Simulation summary

SiSn [P63mc] / PBE / Voigt–Reuss–Hill shear modulus: 37.02 GPa / VRH-averaged elastic modulus E: 90.91 GPa / c11: 110.6 GPa / c12: 32.82 GPa / c13: 21.99 GPa / c33: 126.0 GPa
Pb3ZrTi2O9 [P4mm] / PBEsol / lattice parameter a: 3.953 Å / c: 12.59 Å / density: 8.037 g cm⁻³ / average nearest-neighbor distance: 2.044 Å
VNbO4 [Cmmm], -0.8% isotropic strain within the (001) plane / PBEsol / density of states within about 0.2 eV of the Fermi energy: 0.606 states/eV per atom / degree of spin polarisation around EF: 84.29 % / max. atomic spin moment ms: 1.502 μ_B / strain energy per atom: 1.957 meV per atom / average in-plane stress (tensile positive): -2.965 GPa
Ta2O5 [Pmm2], -0.5% strain applied along the [100] axis / PBEsol / hole effective mass mh* harmonically averaged over directions: 1.833 m_0
MoBC [P-6m2] / LDA / formation energy: 0.30 eV atom⁻¹
AlBN2, 2D sheet / LDA / lowest zone-center optical phonon frequency (negative if imaginary): 207.1 1/cm
CuGaSe2 [P3m1] / PBE / volume: 23.0 Å³ per atom; vs measured: CuGaSe2 (I-42d): volume = 21.76 Å³/atom (293 K, diffraction)
α-quartz SiO2 [P3221], +2.25% uniaxial strain along [0001] / BKS (force field) / strain energy per atom: 2.007 meV per atom / axial stress under uniaxial loading (tensile positive): 2.232 GPa
Na3Co2O4 [Cmcm] / r²SCAN / max. atomic spin moment ms: 1.490 μ_B
CuTiF6 [P-1] / r²SCAN / magnetic moment per atom: 0.12 μB/atom
Ca2H3PO6 [P-62m], +3.6% uniaxial deformation along [0001], cell otherwise fixed / PBE0@PBE / calculated bandgap: 4.26 eV
Hf3S4Se2, 2D sheet / PBE / calculated bandgap: 0.93 eV
Ga2NAs [P-4m2], under +0.75% shear between [001] and [110] / PET-OMat-S (machine-learned potential) / strain energy per atom: 0.122 meV per atom / shear stress σs: 0.369 GPa
RuPt [P4/mmm], -0.8% isotropic strain within the (001) plane / LDA / density of states within about 0.2 eV of the Fermi energy: 1.279 states/eV per atom / Fermi-surface average of vF: 5.049 10⁵ m/s / strain energy per atom: 2.656 meV per atom / average in-plane stress (tensile positive): -3.943 GPa
Na3As [P63/mmc] / PBEsol / c44: 10.30 GPa / VRH Poisson's ratio: 0.253 / polycrystalline longitudinal sound velocity: 4.172 km/s / polycrystalline shear wave velocity: 2.400 km/s / elastic-constant Debye temperature TD: 272.2 K
Zn2TeSe [P-4m2] / mBJ / calculated minimum vertical band gap: 2.128 eV; vs measured: ZnSe0.5Te0.5 (alloy, F-43m): band gap = 2.3 eV